crystal	space group	system	method	result	experiment
COS	R3m, No. 160	under an applied pressure of 1.5 GPa	rVV10	computed smallest direct gap 4.357 eV	-
CsNa2TaSe3S	Cm	-	B3LYP	computed smallest direct gap 3.346 eV	-
TlRbK₂Cl₄	P2/m, No. 10	-	hybrid DFT (HSE06)	computed smallest direct gap 5.215 eV; median energy of the optical transitions 10.26 eV	-
UBi₂O₆	P3̄m1, No. 164	-	HISS	computed smallest direct gap 3.750 eV; hole mass (harmonic mean over directions) 1.295 m_e	-
fcc Ar	Fm3̄m, No. 225	(111) in-plane biaxial strain of -0.8%	rVV10	computed smallest direct gap 8.316 eV	unstrained Ar (fcc, Fm-3m): band gap = 14.2 eV
C8H6N2S6	P21/c	at 0.5 GPa	r²SCAN+D3(BJ)	computed smallest direct gap 0.789 eV	-
ordered GaSe₀.₅S₀.₅	P2/m, No. 10	ε_[010] = -1%, uniaxial	DFT (PBEsol)	computed smallest direct gap 1.700 eV	-
GeI₃	R3̄, No. 148	-	DFT-LDA	computed smallest direct gap 1.636 eV	-
ZnWO₄	P2/c, No. 13	-	HSE12	computed smallest direct gap 4.947 eV	-
ScNbO4	P-4m2	on the lattice of YNbO4	GW (G0W0 from HSE06)	computed smallest direct gap 3.522 eV	unstrained ScNbO4 (monoclinic wolframite-type, P2/c): band gap = 4.8 eV (powder, UV-vis diffuse reflectance)
MgScAlHfO₆	R3, No. 146	cell parameters taken from MgAlGaHfO₆	DFT (PBEsol)	computed smallest direct gap 4.660 eV	-
C₁₇H₁₅NO₄	P1, No. 1	-	PBEsol+D3(BJ)	computed smallest direct gap 2.427 eV	-
K₃SiF₇	P4/mbm, No. 127	-	rSCAN	computed smallest direct gap 7.070 eV	-
C₁₈H₈N₄O₂	C2/m, No. 12	under an applied pressure of 4 GPa	r²SCAN+D4	computed smallest direct gap 1.541 eV	-
Hf2N2O	C2/m	-	HSE06@PBE	computed smallest direct gap 3.502 eV	-
Rb₄HfSe₄	I4̄2m, No. 121	(001) in-plane biaxial strain of +2.25%	hybrid DFT (HSE06)	computed smallest direct gap 3.010 eV; energy relative to the unstrained cell 3.533 meV/atom; mean in-plane stress, positive in tension 0.492 GPa	-
Cu3NbSe3Te	R3m	-	DD-RSH-CAM	computed smallest direct gap 2.939 eV; median energy of the optical transitions 5.513 eV	-
Cd₆S₅Te	R3, No. 146	under uniaxial strain of +1% in the [11̄00] direction, other dimensions fixed	r²SCANh	computed smallest direct gap 1.901 eV	-
LaInS₂	R3̄m, No. 166	+3% equibiaxial strain in (0001), other strain components zero	GW (G0W0 from PBEsol)	computed smallest direct gap 2.599 eV	-
La₃Al₁₅Ge₅O₃₇	Cc, No. 9	-	hybrid DFT (HSE06)	computed smallest direct gap 4.027 eV	-
C₁₂H₁₂N₂Se₂	P1̄, No. 2	-	rVV10	computed smallest direct gap 1.642 eV	-
Pb2HgS2I2	C2/m	-	hybrid DFT (HSE06)	computed smallest direct gap 2.889 eV	-
GeH3Cl	Cmc21	on the lattice of SiH3Cl	HSE06+D3	computed smallest direct gap 6.258 eV	-
beta-Mg₂V₂O₇	-	-	hybrid DFT (HSE06)	computed smallest direct gap 4.601 eV; hole mass (harmonic mean over directions) 3.009 m_e	-
PbHfO₃	I4/m, No. 87	under an applied pressure of 5 GPa	DFT (PBEsol)	computed smallest direct gap 1.837 eV	PbHfO3 (perovskite, Pbam) at ambient pressure: band gap = 3.4 eV (optical measurement)
InGa₅Te₃Se₃	Cm, No. 8	+1% equibiaxial strain in (001), other strain components zero	HSE06+D3(BJ)	computed smallest direct gap 1.668 eV	-
cubic SnTiO₃	-	initial space group: Pm-3m	PBE0	computed smallest direct gap 2.742 eV	-
α-Li₃N	-	(0001) in-plane biaxial strain of +2%	hybrid DFT (HSE06)	computed smallest direct gap 2.173 eV	-
Ge7S2SeTe4	R3m	-	hybrid DFT (HSE06)	computed smallest direct gap 0.895 eV	-
BaSP₂O₈	C2/m, No. 12	-	r²SCANh	computed smallest direct gap 3.844 eV	-
MgZnS2	P3m1	-	DD-r²SCANH	computed smallest direct gap 4.448 eV	-
Pd₂SnS₆	C2/m, No. 12	cell parameters taken from Pd₂GeS₆	HSE06+D3(BJ)	computed smallest direct gap 1.511 eV; median energy of the optical transitions 3.130 eV	-